compound	space group	method	result	measured
orthorhombic FeCuNa₃O₄	C222₁, no. 20	r2SCAN	volumetric mass density 3.66 g/cm³; energy above the convex hull of competing phases 89 meV per atom; energy of cohesion 3.98 eV/atom	-
Zr5Ga4	P63/mcm	r2SCAN	volumetric mass density 6.99 g/cm³; energy above the convex hull of competing phases 51 meV per atom; energy of cohesion 5.04 eV/atom; DOS at EF 0.95 per eV per atom	-
Mn5O6	C2/m	r²SCAN+U	computed direct band gap 1.01 eV	-
tetragonal Co₂MnTiSb₂	P4̄m2, no. 115	PBE	formation energy -0.33 eV/atom	-
CsRbCl2	P4/mmm	r²SCAN+rVV10	volumetric mass density 3.79 g/cm³; energy above the convex hull of competing phases 5 meV per atom; energy of cohesion 3.36 eV/atom	-
Tl4CaO3	P3m1	r²SCAN+rVV10	cell volume per atom 20.3 Å³ per atom	-
rhombohedral Si₃Br₇	R3̄, no. 148	r²SCAN+rVV10	volumetric mass density 3.58 g/cm³; energy above the convex hull of competing phases 197 meV per atom; energy of cohesion 3.06 eV/atom	-
tetragonal Mg₂PO₄F	I4₁/amd, no. 141	r²SCAN+U	cell volume per atom 11.0 Å³ per atom	-
YMnPd	Imma	r2SCAN	cell volume per atom 19.1 Å³ per atom	-
ZrTiO4	P2/c	HSE06	computed direct band gap 4.50 eV; volumetric mass density 4.41 g/cm³; energy above the convex hull of competing phases 36 meV per atom	ZrTiO4 (alloy, Pbcn): band gap 3.65 eV (diffuse reflectance at room temperature); ZrTiO4 (orthorhombic, Pbcn): density 5.06 g/cm³
tetragonal Ga₂CdSiSb₄	I4̄2m, no. 121	r²SCAN+rVV10	volumetric mass density 5.45 g/cm³; energy above the convex hull of competing phases 45 meV per atom; energy of cohesion 3.00 eV/atom	-
cubic Be₄RhLi	F4̄3m, no. 216	PBE	formation energy -0.28 eV/atom	-
rhombohedral EuRbAs₂O₇	R3, no. 146	r2SCAN	volumetric mass density 4.09 g/cm³; energy above the convex hull of competing phases 45 meV per atom; energy of cohesion 4.56 eV/atom	-
orthorhombic In₂RhGd	Cmcm, no. 63	r2SCAN	computed bandgap energy 0.00 eV	-
tetragonal HgCuCsSe₂	I4̄m2, no. 119	r²SCAN+rVV10	formation energy -0.59 eV/atom	-
tetragonal Bi₂Na₃O₂F₅	I4/mmm, no. 139	DD-r²SCANH with spin-orbit coupling	DD-r²SCANH direct–fundamental gap difference Eg,dir − Eg 0.21 eV	-
trigonal Cd₂CaP₂	P3̄m1, no. 164	HSEsol	magnetization M 0.00 μB per atom	-
NiMnSnO4	Imma	r²SCAN+U	cell volume per atom 12.1 Å³ per atom	-
hexagonal MoMn₂N₃	P6₃/mmc, no. 194	r2SCAN	site magnetic moment (max.) 3.42 Bohr magnetons; energy change from FM to the most stable non-FM ordering -196.6 meV per magnetic atom	-
rhombohedral BiLiS₂	R3̄m, no. 166	r2SCAN	cell volume per atom 21.5 Å³ per atom	-
hexagonal NbTiScB₆	P6̄m2, no. 187	r2SCAN	rigidity modulus 252.9 GPa; Young's modulus of elasticity 568 GPa	-
orthorhombic ScSeI	Pmmn, no. 59	DD-r²SCANH with spin-orbit coupling	computed bandgap energy 2.45 eV	-
trigonal Li₅Ge	P3̄m1, no. 164	r2SCAN	magnetization M 0.00 μB per atom	-
tetragonal MnMgN₂	I4₁/amd, no. 141	r2SCAN	magnetization M 0.75 μB per atom	-